Simulation summary

r2SCAN-L predicts that Ba2ZrS4 (barium zirconium sulfide) (space group #139) has a lattice constant a of 4.971 Å and a lattice constant c of 15.764 Å. Experimentally, it has a = 4.854, c = 15.911 Å (single crystal, 100 K, single-crystal X-ray diffraction).

rVV10 gives SnCs2P2Se6 (space group #14) a lattice constant a of 10.152 Å, a lattice constant b of 13.074 Å, a lattice constant c of 11.035 Å and a cell angle β of 93.44 degrees.

rev-vdW-DF2 predicts that W18O49 (space group P2/m) has a lattice constant a of 14.107 Å, a lattice constant b of 3.804 Å, a lattice constant c of 17.793 Å and a cell angle β of 110.58 degrees. Measurements on W18O49 (P2/m) find a = 18.318, b = 3.783, c = 14.028 Å (diffraction structure refinement, on the paper's own axes).

r2SCAN+rVV10 gives the Co-Mn-Sn compound Co2MnSn (space group #225) a lattice constant a of 5.929 Å. When Co2MnSn (Fm-3m) is measured, a = 6 Å (L21, 298 K).

BEEF-vdW predicts that KSi2P3 (space group C2/c) has a lattice constant a of 10.230 Å, a lattice constant b of 10.229 Å, a lattice constant c of 21.344 Å and a cell angle β of 96.88 degrees.

GGA-PBE predicts that full-Heusler SnTiPd2 has a lattice constant a of 6.469 Å. As measured, it has a = 6.335 Å (cubic MnCu2Al-type full Heusler, 300 K, powder XRD).

r2SCAN+D3 gives BaEu2ZnO5 (barium europium zinc oxide) (space group #62) a lattice constant a of 12.483 Å, a lattice constant b of 5.760 Å and a lattice constant c of 7.168 Å. In experiments on BaEu2ZnO5 (Pnma), a = 12.536, b = 5.791, c = 7.179 Å (diffraction, on the paper's own axes).

r2SCAN+rVV10 predicts that B11 AuTi (space group #129) has a lattice constant a of 3.313 Å and a lattice constant c of 6.060 Å. As measured, AuTi (P4/nmm) has a = 3.335, c = 6.028 Å.

SCAN gives SmCsGeSe4 (space group #19) a lattice constant a of 6.777 Å, a lattice constant b of 7.123 Å and a lattice constant c of 18.481 Å. In the lab, SmCsGeSe4 (P212121) shows a = 6.707, b = 7.067, c = 18.334 Å (298 K, diffraction, on the paper's own axes).

MS2 predicts that zinc chromite (space group #227) has a lattice constant a of 8.312 Å. As measured, it has a = 8.33 Å (H1_1 (spinel type), diffraction).

AM05 gives AlB2-type scandium diboride (space group #191) a lattice constant a of 3.125 Å and a lattice constant c of 3.480 Å. Measurements on ScB2 (P6/mmm) find a = 3.146, c = 3.517 Å (AlB2 type).

r2SCAN+rVV10 gives α-cadmium arsenide (space group #142) a lattice constant a of 12.651 Å and a lattice constant c of 25.489 Å. In experiments on it, a = 12.67, c = 25.48 Å (α, body-centered tetragonal, single crystal, X-ray Weissenberg photographs).

r²SCAN predicts that 1T-titanium ditelluride has a lattice constant a of 3.804 Å and a lattice constant c of 6.898 Å. Experimentally, it has a = 3.76 Å (hexagonal).

HSEsol gives L12 Ni3Fe (space group #221) a lattice constant a of 3.514 Å. Measurements on Ni3Fe (Pm-3m) find a = 3.552 Å (ordered Cu3Au type).

r²SCAN gives SrBi2Nb2O9 (space group Cmc21) a lattice constant a of 24.984 Å and a lattice constant c of 5.590 Å. Experiment gives SrBi2Nb2O9 (Cmc21) a = 25, b = 5.506, c = 5.506 Å (diffraction, on the paper's own axes).

RPBE predicts that AlB2-type yttrium diboride (space group #191) has a lattice constant a of 3.315 Å and a lattice constant c of 3.884 Å. Measurements on it find a = 3.304, c = 3.846 Å (AlB2 type).

r²SCAN predicts that rhombohedral bismuth (space group #166) has a lattice constant a of 4.531 Å and a lattice constant c of 12.421 Å. Experiment gives Bi (R-3m) a = 4.546, c = 11.862 Å (trigonal).

revPBE+D3 predicts that ZnCs2Ge3S8 (space group #14) (remark: it relaxed far from the starting structure) has a lattice constant a of 7.257 Å, a lattice constant b of 16.944 Å, a lattice constant c of 14.865 Å and a cell angle β of 124.51 degrees.

r2SCAN0 predicts that MnP-type iridium monosilicide has a lattice constant a of 5.539 Å, a lattice constant b of 3.148 Å and a lattice constant c of 6.309 Å. In experiments on it, a = 5.558, b = 3.211, c = 6.273 Å (diffraction, on the paper's own axes).

AM05 predicts that Ag8SnSe6 (silver tin selenide) (space group #31) (remark: it relaxed far from the starting structure) has a lattice constant a of 7.966 Å, a lattice constant b of 7.733 Å and a lattice constant c of 10.963 Å. Experimentally, it has a = 11.07 Å (β', 298 K, on the paper's own axes).

HSEsol gives CdNa2Ge2Se6 (space group #9) a lattice constant a of 7.607 Å, a lattice constant b of 13.179 Å, a lattice constant c of 12.072 Å and a cell angle β of 98.75 degrees.

vdW-DF-cx predicts that the Hf-Rh compound HfRh (space group #221) has a lattice constant a of 3.232 Å. Experimentally, it has a = 3.227 Å (CsCl type, X-ray diffraction).

optB86b-vdW predicts that yttrium lithium fluoride (space group #88) has a lattice constant a of 5.178 Å and a lattice constant c of 10.756 Å. When LiYF4 (I41/a) is measured, a = 5.175, c = 10.74 Å (scheelite type).

r2SCAN0 predicts that K2PdSe10 (space group Pbam) has a lattice constant a of 8.503 Å, a lattice constant b of 16.769 Å and a lattice constant c of 11.066 Å.